First-principles data

1. La5Ge3 (P63/mcm): revPBE a-axis lattice constant 9.086 angstrom, lattice constant c 7.006 angstrom; vs experiment: a = 8.96, c = 6.8 Å (hexagonal)
2. TmPt3 (Pm-3m): optB86b-vdW a-axis lattice constant 4.061 angstrom; vs experiment: a = 4.042 Å (ordered Cu3Au type)
3. rocksalt BaTe (Fm-3m): rVV10 a-axis lattice constant 7.063 angstrom; vs experiment: a = 7.004 Å (cubic, 298 K)
4. natisite-type Li2TiGeO5: revPBE a-axis lattice constant 6.685 angstrom, lattice constant c 4.640 angstrom; vs experiment: a = 6.611, c = 4.437 Å (X-ray powder diffraction)
5. Tl3TaS4 (I-43m): r²SCANh a-axis lattice constant 7.749 angstrom; vs experiment: a = 7.67 Å (diffraction)
6. tetragonal KHF2: vdW-DF2 a-axis lattice constant 5.717 angstrom, lattice constant c 6.817 angstrom; vs experiment: a = 5.668, c = 6.801 Å (X-ray diffraction)
7. C15 LaRh2 (Fd-3m): optB88-vdW a-axis lattice constant 7.693 angstrom; vs experiment: a = 7.628 Å (diffraction)
8. NaB15 (Imma): DFT-PBE a-axis lattice constant 5.845 angstrom, cell parameter along the b axis 10.296 angstrom, lattice constant c 8.413 angstrom; vs experiment: a = 5.847, b = 10.298, c = 8.415 Å (diffraction, on the paper's own axes)
9. NH6AsO4 (I-42d): revPBE+D3 a-axis lattice constant 7.620 angstrom, lattice constant c 7.761 angstrom; vs experiment: a = 7.698, c = 7.719 Å
10. RhPb (P6/mmm): rVV10 a-axis lattice constant 5.813 angstrom, lattice constant c 4.563 angstrom; vs experiment: a = 5.678, c = 4.428 Å (diffraction)
11. Heusler Ni2TiGa: HSE06+D3 a-axis lattice constant 5.744 angstrom; vs experiment: a = 5.88 Å (diffraction)
12. spinel FeCr2S4 (Fd-3m): hybrid DFT (HSE06) a-axis lattice constant 10.043 angstrom; vs experiment: a = 9.989 Å (180 K, high-resolution synchrotron powder diffraction)
13. Tl3PS4 (Pnma): vdW-DF2 a-axis lattice constant 9.235 angstrom, cell parameter along the b axis 11.367 angstrom, lattice constant c 9.434 angstrom; vs experiment: a = 8.733, b = 10.849, c = 8.959 Å (diffraction, on the paper's own axes)
14. delafossite CuFeO2 (R-3m): vdW-DF2 a-axis lattice constant 3.134 angstrom, lattice constant c 17.435 angstrom; vs experiment: a = 3.035, c = 17.156 Å (single crystal)
15. CsTmCdTe3 (Cmcm): r²SCAN+D4 a-axis lattice constant 4.470 angstrom, cell parameter along the b axis 16.929 angstrom, lattice constant c 11.727 angstrom; vs experiment: a = 4.457, b = 16.824, c = 11.696 Å (293 K, diffraction, on the paper's own axes)
16. hexagonal La2O3 (P-3m1): PBE+D3 a-axis lattice constant 3.922 angstrom, lattice constant c 6.101 angstrom; vs experiment: a = 3.93, c = 6.139 Å (powder X-ray diffraction)